{"formula": "MgZn", "sg": "P-6m2, #187", "xc": "DFT-PBEsol", "calculated band gap E_g [eV]": 0.00, "experimental value": "MgZn (oP4 (AuCd type), Pmma): band gap 0 eV (a metal, no gap)"}
{"formula": "SrMg2Pb", "sg": "P4/mmm, #123", "xc": "DFT-PBEsol", "crystal density [g/cm³]": 4.824, "mean nearest-neighbour distance [Å]": 3.276, "cell length a [Å]": 3.944, "unit-cell edge length c [Å]": 7.600, "average Pb-site bond length (8 nearest neighbors) [Å]": 3.207}
{"formula": "Sr2HfSnO6", "sg": "P4/mmm, #123", "case": "P4/mmm before relaxation", "xc": "DFT-PBEsol", "calculated band gap E_g [eV]": 2.70}
{"formula": "CdCl2-type nickel chloride", "xc": "r2SCAN+rVV10", "calculated band gap E_g [eV]": 2.21, "experimental value": "band gap 4.7 eV (single crystal, 100 K, photoconductivity)"}
{"formula": "AuLuSSe", "sg": "R3m", "xc": "PBE+D3", "calculated band gap E_g [eV]": 0.00}
{"formula": "ZrCuHg2", "sg": "F-43m", "case": "+2% biaxial strain in the (001) plane", "xc": "DFT-r2SCAN", "average volume per atom [Å³/atom]": 18.9, "experimental value": "unstrained ZrCuHg2 (F-43m): volume 21.07 Å³/atom (diffraction)"}
{"formula": "ZrNiGe2Si2", "sg": "C2", "xc": "DFT-PBEsol", "E_form [eV/atom]": -0.19}
{"formula": "Sc2AlN3", "sg": "Immm, #71", "xc": "CHGNet 0.3.0 (machine-learned potential)", "bulk modulus B_0 [GPa]": 167}
{"formula": "C15 HfCr2", "xc": "DFT-PBE", "DOS at the Fermi level [states/eV per atom]": 0.603}
{"formula": "CaCuOTe", "sg": "Pmmm, #47", "xc": "DFT-PBE", "average volume per atom [Å³/atom]": 23.2}
{"formula": "Mg2AsCl", "sg": "P3m1, #156", "case": "biaxial ε_∥ = -1.2%, (0001) plane", "xc": "MACE-MPA-0+D3(BJ) (machine-learned potential)", "lowest Γ-point phonon frequency excluding acoustic modes (imaginary reported as negative) [cm-1]": 83.89}
{"formula": "In2AlGaO6", "sg": "R3, #146", "case": "[1-100]–[0001] shear strain: +1.5%", "xc": "DFT (LDA)", "m_e* [m_e]": 0.23}
{"formula": "Nb2CN", "sg": "R-3m, #166", "case": "biaxial ε_∥ = +1%, (10-10) plane", "xc": "DFT-PBEsol", "average volume per atom [Å³/atom]": 11.0}
{"formula": "InAl2Sb3", "sg": "Cm, #8", "case": "Cm-type order, 44% pairs of dissimilar atoms", "xc": "revPBE", "calculated band gap E_g [eV]": 0.59}
{"formula": "TiNbC2", "sg": "P4/mmm", "xc": "DFT-PBE", "(ρλ)_avg over directions [10⁻¹⁶ Ω m²]": 9.632, "basal-plane ρλ [10⁻¹⁶ Ω m²]": 9.771, "ρλ along the c-axis [10⁻¹⁶ Ω m²]": 9.365, "Hill-averaged Poisson ratio": 0.201, "v_L (polycrystal) [km s⁻¹]": 9.376, "shear sound speed (polycrystalline) [km s⁻¹]": 5.737}
{"formula": "TiSnS4", "sg": "P-3m1, #164", "xc": "DFT-HSE06", "calculated minimum direct band gap [eV]": 1.272}
{"formula": "Bi4AsO4I", "sg": "C2/m, #12", "case": "uniaxial strain ∥ [001]: +1.5%", "xc": "SevenNet-0 (machine-learned potential)", "average volume per atom [Å³/atom]": 20.8}
{"formula": "Ag3Ni3Sn2", "sg": "P4mm, #99", "xc": "SevenNet-0 (machine-learned potential)", "average volume per atom [Å³/atom]": 16.3}
{"formula": "cubic perovskite cesium lead iodide", "xc": "DFT-PBEsol", "Hill-averaged Poisson ratio": 0.313, "v_L (polycrystal) [km s⁻¹]": 2.368, "shear sound speed (polycrystalline) [km s⁻¹]": 1.236, "Debye temperature Θ_D from the average sound velocity [K]": 112.5}
{"formula": "SiO2 (silica)", "sg": "C2, #5", "case": "[100]–[010] shear strain: +3.6%", "xc": "DFT-PBEsol", "mean nearest-neighbour distance [Å]": 1.622, "d_min(O–first shell) [Å]": 1.611, "maximum distance from O to its first-shell neighbors [Å]": 1.645}
{"formula": "InGa3S4", "sg": "P3m1, #156", "xc": "DFT (LDA)", "second-order elastic constant C13 [GPa]": 12.87, "second-order elastic constant C33 [GPa]": 42.81, "second-order elastic constant C44 [GPa]": 10.67}
{"formula": "Pt3Ga2Sb2", "sg": "C2/m, #12", "xc": "DFT-r2SCAN", "density of states within about 0.2 eV of the Fermi energy [states/eV per atom]": 0.326}
{"formula": "BaSrHf2O6", "sg": "P4/mmm, #123", "case": "[110]–[001] shear strain: +1.2%", "xc": "PET-OMat-S (machine-learned potential)", "E(ε) − E(0) [meV atom⁻¹]": 0.552, "shear stress τ [GPa]": 1.013}
{"formula": "Ba3V2Ge4O14", "sg": "C2, #5", "xc": "DFT-r2SCAN", "magnetic moment [μB/atom]": 0.00}